| Compound | Space group | System | measured | Method | Result |
|---|---|---|---|---|---|
| Ca2OTe | P4/nmm | - | - | hybrid DFT (HSE06) | computed lowest direct bandgap 2.77 eV; computed SOC-corrected band gap 2.55 eV |
| Mn16CoNi3Bi8 | P422 | - | - | DFT (r2SCAN) | bulk modulus B0 61 GPa |
| Ga1 I6 In1 Mg2 | P21/m | - | - | r²SCAN+rVV10 | shear modulus μ 10 GPa; Young's modulus of elasticity 25 GPa |
| Fe1 H4 Mn1 | P1 | - | - | hybrid DFT (HSE06) | computed VBM–CBM gap 2.71 eV |
| Sc7SnN7 | P4/mmm | - | - | PBEsol, for its lowest face | γs 0.26 J/m2; electron work function 3.65 eV |
| Ga8Al7BiAs16 | I-42m | (110) surface | - | DFT (r2SCAN) | surface energy 0.58 J/m2 |
| Nb3 O6 Sc1 | P6322 | metal: Li | - | DFT (r2SCAN) | lower limit of the electrochemical stability window vs. Li 1.65 V; first-step Li uptake capacity 96 mAh/g |
| TiTa2S6 | P63/mcm | - | - | DFT (r2SCAN) | V/N 20.5 Å^3/atom |
| Ag1 B1 O4 Si1 | R3c | - | - | hybrid DFT (HSE06) | E_f -2.11 eV atom⁻¹ |
| (100)-oriented Co1 O6 Sb1 Ti1 surface | Cmm2 | on: cation, u: Co 1 | - | r²SCAN+U with 1 eV on Co | E_ads(H2O) on a metal or metalloid ion -1.06 eV; E_ads(NH3) on a metal or metalloid ion -1.77 eV; relative energy of adsorption ΔEad(H2O) − ΔEad(NH3) at a surface metal or metalloid ion 0.71 eV |
| spurrite Ca5Si2O8(CO3) | - | - | volume 12.85 Å³/atom (diffraction) | DFT (r2SCAN) | V/N 12.8 Å^3/atom |
| Cd1 Ge1 In2 N4 | I-42m | - | - | DFT (r2SCAN) | V/N 14.3 Å^3/atom |